DFT (PBEsol) run on cubic Pt3Sc [Pm-3m, No. 221], lattice parameters set to GdPt3 values finished: bulk elastic modulus = 135 GPa
DFT (PBE) run on hexagonal Al9Cr3Be [P6_3/mmc, No. 194] finished: lattice parameter a = 7.403 Å, c lattice constant = 7.926 Å
CHGNet 0.3.0+D3(BJ) (machine-learned potential) run on wurtzite cadmium sulfide [P6_3mc, No. 186] (remark: without LO-TO splitting) finished: highest optical phonon frequency at Γ = 288 1/cm; vs measured: CdS (F-43m): highest zone-centre phonon = 246 cm⁻¹ (film, 4.1 nm, 100 K, in situ resonant Raman)
DFT (LDA) run on GeSn2N4 [P21/m] finished: average nearest-neighbor distance at the 4-coordinate Sn site = 2.014 Å
DFT (PBE) run on Bi2YScO6 [P3m1] finished: harmonic average of the effective mass of holes over crystal directions = 0.565 m₀
MACE-MPA-0 (machine-learned potential) run on Fe5Co2Ni3 [P4/mmm] finished: V/N = 11 Å³/atom
PBE+U run on triclinic Co2BaSi2O8 [P1, No. 1] finished: magnetic moment = 0.6 μ_B/atom
DFT (PBE) run on Ce2BaSnO6 [R3] (remark: doubtful) finished: harmonic average of the effective mass of holes over crystal directions = 1.731 m₀
DFT (LDA) run on CaIn [Pm-3m] finished: Hill-averaged Poisson ratio = 0.261, longitudinal sound velocity v_l (polycrystalline) = 3.934 km/s, aggregate shear-wave velocity V_S = 2.237 km/s, Debye temperature from elastic wave velocities = 249.9 K
optB88-vdW run on rhombohedral Sn3Si [R3m, No. 160] finished: V/N = 33 Å³/atom
LDA (VWN) run on rhombohedral Al2Cu2Co [R3m, No. 160], ε_biax = +2% in the (0001) plane finished: average DOS within approximately ±0.2 eV of the Fermi level = 0.680 states/eV per atom, degree of spin polarisation around E_F = -34.92 %, highest spin moment of any atom = 0.871 μ_B
hybrid DFT (HSE06) run on gallium antimonide finished: theoretical lowest direct bandgap = 0.286 eV; vs measured: band gap = 0.81 eV (zincblende, 4 K)
r2SCAN+rVV10 run on trigonal PtHfSSe3 [P3m1, No. 156] (remark: doubtful: it includes the strain energy of another functional's geometry) finished: heat of formation = -1.1 eV/atom
rev-vdW-DF2 run on tetragonal ScNaRbCsF6 [P4/nmm, No. 129] finished: bulk elastic modulus = 40 GPa
DFT (PBEsol) run on CsBrF6 [R-3] finished: static dielectric constant ε_0 = 7
DFT (PBE) run on tetragonal V2AgLaO6 [P4/mmm, No. 123], pressure: 8 GPa finished: lattice parameter a = 3.796 Å, c lattice constant = 7.602 Å, ρ_calc = 6.739 g cm⁻³, average nearest-neighbor distance ⟨d_NN⟩ = 2.038 Å
PET-OMAD-S (machine-learned potential) run on cubic WHf [Pm-3m, No. 221], ε_biax = +0.8% in the (110) plane finished: minimum optical phonon frequency ω_min at the Γ point (imaginary modes negative) = 161.6 1/cm
r2SCAN+D3(BJ) run on monoclinic Pt4Se7Te [Cm, No. 8] finished: lattice parameter a = 10.39 Å, b = 7.547 Å, c lattice constant = 8.337 Å, ρ_calc = 9.468 g cm⁻³, average nearest-neighbor distance ⟨d_NN⟩ = 2.528 Å, lattice angle β of the conventional cell = 128.4 °
DFT (PBEsol) run on monoclinic GeSi6C [Pm, No. 6] (remark: doubtful) finished: average DOS within approximately ±0.2 eV of the Fermi level = 0.116 states/eV per atom
DFT (PBE) run on tetragonal Zr2LaNaO6 [P4/mmm, No. 123], pressure: 16 GPa finished: lattice parameter a = 3.982 Å, c lattice constant = 8.186 Å, ρ_calc = 5.632 g cm⁻³, average nearest-neighbor distance ⟨d_NN⟩ = 2.164 Å, shortest bond length from La to its first coordination sphere = 2.668 Å, distance from La to its farthest first-shell neighbor = 2.816 Å
DFT (PBE) run on orthorhombic Ga2InN2Sb [Imm2, No. 44] (remark: doubtful: it includes the strain energy of another functional's geometry) finished: heat of formation = 0.0 eV/atom
SevenNet-l3i5 (machine-learned potential) run on tetragonal BiNaF2Br2 [P4mm, No. 99], ε_biax = -1% in the (001) plane finished: strain-induced change in total energy = 0.628 meV/atom, average in-plane stress (tensile positive) = -0.500 GPa
DFT (PBEsol) run on monoclinic LuYLa2O6 [Pm, No. 6] finished: V/N = 14 Å³/atom
SCAN run on CrS2 [P-3m1], +2.4% uniaxial strain along [1-100] finished: average DOS within approximately ±0.2 eV of the Fermi level = 0.490 states/eV per atom, mean carrier speed at the Fermi energy = 4.127 10⁵ m/s, degree of spin polarisation around E_F = 65.47 %, highest spin moment of any atom = 2.659 μ_B
DFT (PBE) run on hexagonal titanium [P6/mmm, No. 191] finished: average DOS within approximately ±0.2 eV of the Fermi level = 0.941 states/eV per atom, mean carrier speed at the Fermi energy = 2.356 10⁵ m/s
DFT (PBEsol) run on cubic Cs4SeS4 [P-43m, No. 215], ε_biax = +1.5% in the (111) plane finished: lattice parameter a = 6.953 Å, ρ_calc = 3.651 g cm⁻³, average nearest-neighbor distance ⟨d_NN⟩ = 2.874 Å, shortest bond length from Cs to its first coordination sphere = 3.439 Å, distance from Cs to its farthest first-shell neighbor = 3.697 Å, strain along the (111) plane normal = -1.424 %
PBE+U run on C2/c ferrous metasilicate clinopyroxene finished: heat of formation = -2.6 eV/atom; vs measured: Fe2Si2O6 (ferrosilite, Pbca): formation enthalpy = -2388.2 kJ/mol, or -2.4752 eV/atom (298 K)
DFT (LDA) run on cubic strontium hydride fluoride [F-43m, No. 216] finished: minimum optical phonon frequency ω_min at the Γ point (imaginary modes negative) = 235.9 1/cm, ε_∞ (isotropic average) = 2.887, long-wavelength refractive index n_∞ averaged over polarisation directions = 1.699, n_e − n_o = 0.000
rigid-ion Morse (force field) run on Mg5ZnO6 [P2/m], -1.2% uniaxial strain along [001] finished: V/N = 9 Å³/atom
RPBE run on rocksalt gallium phosphide [Fm-3m, No. 225] finished: average DOS within approximately ±0.2 eV of the Fermi level = 0.569 states/eV per atom, mean carrier speed at the Fermi energy = 7.755 10⁵ m/s, Hill-averaged shear modulus G_H = 29.87 GPa, Young's modulus E in the Hill approximation = 80.28 GPa, relative energy E_rel (reference: Pa-3 structure) = 235.6 meV/atom; vs measured: GaP (F-43m): shear modulus = 56.5 GPa, Young's modulus = 139 GPa (polycrystal, 298 K)
HSE06@PBE run on rhombohedral Li2GeWO6 [R-3, No. 148], ε_biax = +3.6% in the (10-10) plane finished: theoretical energy band gap = 3.9 eV
GW (G₀W₀@PBEsol) run on orthorhombic Hf2LaKO6 [Amm2, No. 38] finished: theoretical energy band gap = 5.4 eV